Calculated properties

Q: What does DFT (PBEsol) give for MoFePtNi in No. 119?
A: The mean atomic volume is 12.8 Å3/atom.

Task: estimate the hybrid DFT (HSE06) result for cadmium incorporated on the silver sublattice in Ag3AsO4 in No. 161 (1 out of 12).
Answer: theoretical largest E_g near the Fermi energy 0.902 eV and theoretical energy separation between the highest filled and lowest empty states 0.000 eV
As measured, undoped Ag3AsO4 (P-43n) has a band gap of 1.6 eV (powder).

Task: estimate the DFT (PBEsol) result for a (110)-oriented surface of CoAg3Cu2 in No. 12 (d_slab = 10.3 Å).
Answer: electronic DOS in a window of about ±0.2 eV centered on the Fermi energy 0.763 states/eV per atom, electron spin polarization in an energy window around E_F -57.69 % and largest on-site spin moment 1.719 μB

Task: estimate the hybrid DFT (HSE06) result for the neutral lutetium vacancy in Ra2LuMoO6 in No. 225 (40 atoms/cell).
Answer: electronic DOS in a window of about ±0.4 eV centered on the Fermi energy 0.140 states/eV per atom